Calculated properties

Calculations on Cd₂Zn₅Te₇ (No. 160) with r2SCAN meta-GGA yield a volume of 30 Å³ per atom.
Calculations on ordered ZrS₁.₅Se₀.₅ (No. 42) with GFN1-xTB (tight binding) yield a density of states within about 0.2 eV of the Fermi level of 1.487 states/eV per atom.
Calculations on RuSi (No. 225) with rSCAN (remark: doubtful: it includes the strain energy of another functional's geometry) yield an energy relative to the P4/nmm structure of 529.1 meV/atom.
Calculations on PbMgLa₂O₅ (No. 71) (on the lattice of BaMgLa2O5) with DFT (PBEsol) yield a mean electron mass of 0.43 electron masses.
Calculations on ZrTiMoO₆ (No. 8) (on the lattice of HfZrMoO6) with r2SCAN meta-GGA yield a largest spin moment on one atom of 1.656 μB.
Calculations on VCoSi (No. 62) with r2SCAN meta-GGA yield a lattice constant a of 5.931 Å, a lattice constant b of 3.516 Å, a lattice constant c of 6.771 Å, a density of 6.489 g/cm³, a mean distance to the nearest neighbour of 2.316 Å and a shortest distance from Si to its first shell of neighbours of 2.225 Å. In the lab, it shows a = 5.941 Å (powder, Guinier X-ray diffraction, on the paper's own axes).
Calculations on CePt₄In (No. 216) (-2% biaxial strain in the (001) plane) with r2SCAN meta-GGA yield an energy relative to the unstrained cell of 11.22 meV/atom and a mean in-plane stress, positive in tension of -5.000 GPa.
With DFT (PBEsol), we obtain for a free-standing 2D crystal of As₅P (+0.75% biaxial strain in its plane) a mean distance to the nearest neighbour of 2.417 Å, a height between the outermost atoms of 2.581 Å, a shortest distance from As to its first shell of neighbours of 2.337 Å and a longest distance from As to its first shell of neighbours of 2.503 Å.